Calculated properties

When monoclinic KRbNbBr2I4 [#5] is calculated with r²SCAN, the ρ_calc is 4.236 g/cm^3, the mean nearest-neighbour (NN) spacing is 2.895 angstrom, the length of lattice vector a is 10.39 angstrom, the unit-cell parameter b is 11.76 angstrom, the c is 7.674 angstrom and the lattice parameter β (conventional cell) is 132.3 degrees.
When the (11-20) surface of hexagonal KZnP [#194] (10.1 Å film) is calculated with rVV10, the E_vac − E_CBM is 3.1 eV.
When InGa2TeSe2 [P1] is calculated with HISS, the calculated largest energy gap near the Fermi level is 1.560 eV and the calculated E_gap (HOMO-LUMO) is 1.560 eV.
When As substituting for Se (site 7 of 8) in TaMo3Se8 [Pm] (12.5% As) is calculated with optB88-vdW (remark: doubtful: the average over energy may be far from the value at the Fermi level itself, and can even change the other way), the DOS within ~0.4 eV of EF is 0.468 states/eV per atom.
When a neutral palladium vacancy defect (VPd) in orthorhombic PdAl3 [#62] (32-atom cell, Pd-rich) is calculated with HSE (remark: doubtful: it includes the strain energy of another functional's geometry), the formation energy is 3.0 eV.
We ran DFT-LDA on monoclinic Ba3Ag2Sn2 [#12] and found that its E_f is -0.5 eV per atom.
We ran GGA-PBEsol on a film, in (110) orientation, of V2MoPd (about 11 Å thick, with Pt for the outermost Pd) and found that its DOS within ~0.2 eV of EF is 1.050 states/eV per atom.
We ran r²SCAN on a neutral nitrogen vacancy defect (VN) (site 2 of 5) in rhombohedral ZrTi3NbN5 [#160] (40-atom cell) and found that its DOS within ~0.4 eV of EF is 0.401 states/eV per atom.
We ran r2SCAN+SOC on hexagonal Zr6RuIn2 [#189] and found that its E_f is -0.4 eV per atom.
We ran GGA-PBEsol on the (010) surface of monoclinic AgZnInSe3 [#8] (6.2 Å film) and found that its IP is 5.5 eV.
We ran r²SCAN on the (010) surface of orthorhombic MnCoAlB2 [#38] (10.1 Å film) and found that its DOS within ~0.2 eV of EF is 0.569 states/eV per atom.
When a freestanding sheet of rhombohedral Nb3VTe8 [#166] (2 layers) is calculated with r2SCAN+D3(BJ) (remark: not the ground state), the energy of cleavage is 0.4 J m-2.
When tetragonal KLaZr2O6 [#121] is calculated with MACE-MPA-0 (machine-learned potential), the E_f is -3.3 eV per atom.
When CuGaOS [P21/c] is calculated with SevenNet-0 (machine-learned potential) (remark: doubtful: it relaxed to a cell whose proportions differ from the given one's by over 8%), the volume is 17 Å^3/atom.
We ran HSE on a neutral C vacancy in YRu2Ga2C [P4/mmm] (24-atom cell) and found that its DOS within ~0.4 eV of EF is 0.310 states/eV per atom.
When a substitutional iron impurity at the titanium site (Fe(Ti)) in monoclinic V2Ti2O7 [#12] (1 in 6) is calculated with r2SCAN+rVV10, the net spin magnetization integrated over the cell is 16 Bohr magnetons and the maximum spin magnetic moment on a single atom is 3.767 Bohr magnetons.
When the (100) surface of orthorhombic Ti2C [#62] (19.8 Å film) is calculated with HSE, the electron work function is 2.5 eV.
When the (110) surface of tetragonal TaNi2Al3 [#123] (4.0 Å film) is calculated with vdW-DF3-opt2 (remark: doubtful), the DOS within ~0.2 eV of EF is 0.555 states/eV per atom.
When a substitutional indium impurity at the germanium site (InGe) in tetragonal Sr2Ir2GaGe [#99] (1 in 4) is calculated with GGA-PBEsol, the DOS within ~0.4 eV of EF is 0.460 states/eV per atom.
When neutral antisite copper on the tellurium sublattice (CuTe) (6-fold site) in orthorhombic CaLaCuTe3 [#63] (36-atom cell) is calculated with r²SCAN, the largest displacement of a host atom is 0.222 angstrom.
When a neutral selenium vacancy defect (VSe) (site 1 of 2) in rhombohedral Pd3NiSe6 [#146] (30-atom cell, from the pure elements) is calculated with r²SCAN, the formation energy is 1.1 eV.
When the (10-10) surface of NiRhF6 [R-3] (4.3 Å film) is calculated with HSE12s (remark: doubtful: this k-mesh is coarse for a metal), the E_vac − E_CBM is 8.2 eV.
We ran r2SCAN+SOC on the (10-11) surface of ThCd2 [P6/mmm] (10.6 Å film) and found that its γ_surf is 1.0 J m-2.
When the (0001) surface of trigonal NiCu2 [#164] (12.2 Å film) is calculated with HSE, the calculated Eg is 0.0 eV.
We ran HSEsol on a freestanding sheet of 3R-WS2 (3 layers) (remark: doubtful) and found that its E_vac − E_CBM is 3.9 eV.
When a substitutional aluminum impurity at the lead site (AlPb) in monoclinic PbSnS2 [#14] (1 in 8) is calculated with r2SCAN+rVV10, the net spin magnetization integrated over the cell is 1 Bohr magnetons and the maximum spin magnetic moment on a single atom is 0.225 Bohr magnetons.
We ran r2SCAN+rVV10 on monoclinic V2OH2F2 [#15] and found that its maximum spin magnetic moment on a single atom is 1.557 Bohr magnetons.
We ran vdW-DF2 on tetragonal PrRh2Si2 [#139] and found that its DOS within ~0.2 eV of EF is 0.914 states/eV per atom, its spin polarization around the Fermi energy is 46.62 % and its maximum spin magnetic moment on a single atom is 1.995 Bohr magnetons. Experiment gives it an ordered moment of 2.99 μB (polycrystal, for Pr, neutron diffraction).
When the (110) surface of cubic ZrIr2Zn [#225] (6.6 Å film) is calculated with r²SCAN, the γ_surf is 2.1 J m-2.
When the (10-10) surface of trigonal Sc2Au3In [#164] (4.1 Å film) is calculated with r2SCAN+SOC (remark: doubtful: it includes the strain energy of another functional's geometry), the γ_surf is 1.2 J m-2.
When hexagonal MgZr6Bi2 [#189] is calculated with GGA-PBEsol, the volume is 23 Å^3/atom.
When a neutral hafnium self-interstitial (Hf(i)) in monoclinic HfNi2Si3 [#12] (48-atom cell, from the pure elements) is calculated with vdW-DF3-opt2 (remark: doubtful: it includes the strain energy of another functional's geometry), the formation energy is 3.7 eV.